Computed values

NpOs2Si2 in I4/mmm, (100) surface, 6.2 Å film | DFT-LDA | workfunction: 4.62 eV
CuLaO3 in #167 | GGA-PBEsol | lattice parameter a: 5.474 Å | unit-cell parameter c: 13.04 Å [measured: a = 5.499, c = 13.217 Å (diffraction)]
HgLiRbF6 in #149, neutral mercury self-interstitial (Hg_i), 27-atom simulation cell, with respect to the elemental phases | r2SCAN+SOC | E_f: -4.75 eV
Ag4MgCa in #216, substitutional gold impurity at the magnesium site (Au_Mg), 1 out of 4 | GGA-PBEsol | substitutional energy: -0.04 eV
VAg3Te4 in #31, substitutional molybdenum impurity at the vanadium site (Mo_V), 1 out of 4 | r²SCAN | lattice parameter a: 8.754 Å | lattice constant b: 7.631 Å | unit-cell parameter c: 7.422 Å | mean dopant–neighbour distance over the 4 closest atoms: 2.555 Å | volume change per atom: 0.773 %
Zr2HfS4Se2 in #164, neutral zirconium on the hafnium site (Zr_Hf), 63-atom simulation cell, with respect to the elemental phases | rVV10 | E_f: -0.04 eV
AuCaSrSi3 in #69, neutral strontium on the calcium site (Sr_Ca), 24-atom simulation cell, with respect to the elemental phases | r2SCAN+SOC | E_f: -0.01 eV
Ga5Mn2, slab model of the (100) surface, about 9 Å thick, with tin in place of the outermost gallium | HSE | DOS within ~0.2 eV of E_F: 0.344 states/eV per atom | degree of spin polarisation around E_F: -26.67 % | largest local magnetic moment (spin contribution): 3.874 μ_B
CoCr6Mn2 in #71 | MEAM (force field) (remark: doubtful: it relaxed to a cell whose proportions differ from the given one's by over 8%) | volume: 12.0 Å^3/atom
Sc3MgS in #221 | GGA-PBEsol | DOS within ~0.4 eV of E_F: 0.926 states/eV per atom
IrAl6Si2 in P31m, neutral Ir-on-Al antisite (4-fold site), 27-atom cell, from the pure elements | PET-OMat-S (machine-learned potential) | E_f: -0.97 eV
CuAu2Ta(110) surface in #99, 6.1 Å slab | GGA-PBEsol | theoretical band gap: 0.00 eV
RbCsTe in #129, substitutional selenium impurity at the tellurium site (Se_Te), 1 out of 8 | HSE | theoretical maximum gap around the Fermi energy: 2.592 eV | theoretical electronic gap between occupied and empty levels: 2.592 eV
Ga2Pt4Ca3(001) surface in #12, 16.9 Å slab | vdW-DF-cx (remark: doubtful: it includes the strain energy of another functional's geometry) | surface energy γ: 1.26 J/m2
epsilon-indium monoselenide in #187, substitutional tin impurity at the selenium site (Sn_Se) (site 1 of 2), 1 out of 16 | rVV10 (remark: doubtful: the moment doesn't fit the electron count, so bands are partly filled on this k-mesh) | total spin magnetic moment of the cell: 1.556 μ_B | largest local magnetic moment (spin contribution): 0.307 μ_B
BiIr2O6 in #162 | GGA-PBEsol (remark: not the ground state) | lowest q = 0 optical phonon frequency ν_opt (minus sign if imaginary): 67.68 cm^-1
NiCo3Ti2SiGe3 in #1 | HSE | theoretical band gap: 0.00 eV
NaCl-type americium phosphide | MS-B86bl | net spin moment: 3.00 μB/atom
Mo6Ta2Ti(10-10) surface in #162, 13.3 Å slab | HSE | DOS within ~0.2 eV of E_F: 0.602 states/eV per atom
Ni2Hf3Si4 in #12, substitutional aluminum impurity at the silicon site (Al_Si) (3-fold site), 1 out of 12 | HSE | DOS within ~0.4 eV of E_F: 0.270 states/eV per atom
orthorhombic Al6Mn, substitutional rhenium impurity at the manganese site (Re_Mn), 1 out of 4 | r2SCAN+rVV10 | DOS within ~0.4 eV of E_F: 0.294 states/eV per atom
InSn in Pmmn, (001) surface, 13.4 Å film | SevenNet-0 (machine-learned potential) | surface energy γ: 0.24 J/m2
Ce2In in P63/mmc, (11-20) surface, 5.4 Å film | r²SCAN | theoretical band gap: 0.00 eV
VZn3Pt5 in Imm2 | AM05 (remark: doubtful: it includes the strain energy of another functional's geometry) | ΔE_mix vs. I4/mmm VZn8 and I4/mmm VPt8: -230.3 meV/atom
Ga2CuAuO4(11-20) surface in #187, 7.5 Å slab | r²SCAN | surface energy γ: 1.17 J/m2
Ag3PdNi4 in #69 | GGA-PBEsol | crystal density: 10.43 g/cc | average nearest-neighbor distance: 2.623 Å | lattice parameter a: 5.369 Å | lattice constant b: 7.328 Å | unit-cell parameter c: 10.76 Å | avg. distance from Pd to its 12 NNs: 2.640 Å
HSbS2 in #2, neutral vacant hydrogen site (Vac_H), 32-site supercell | rVV10 | total spin magnetic moment of the cell: 0.989 μ_B | largest local magnetic moment (spin contribution): 0.204 μ_B
Sn7Ru5 in #107 | MACE-MPA-0 (machine-learned potential) | bulk modulus: 129 GPa
PdRh2La2(101) surface in #127, 5.1 Å slab | r²SCAN | workfunction: 2.76 eV
Pt3TaSe8 in #164, neutral platinum on the selenium site (Pt_Se) (site 1 of 4), 36-site supercell | r2SCAN+D3(BJ) | DOS within ~0.4 eV of E_F: 0.219 states/eV per atom
AlRbS2 in #15 | HSE | energy at which optical absorption first reaches 10 per micrometre: 5.486 eV | optical reflectivity at a wavelength of 589 nm: 9.472 % | RI at 589 nm: 1.889 | absorption index k at 589 nm: 0.000 | RI at 193 nm: 2.758 | absorption index k at 193 nm: 0.606
CdHg6Te7 in Cm, Br substituting for Te (site 6 of 7), 1 in 21 | optB88-vdW (remark: doubtful: it includes the strain energy of another functional's geometry) | substitutional energy: -0.61 eV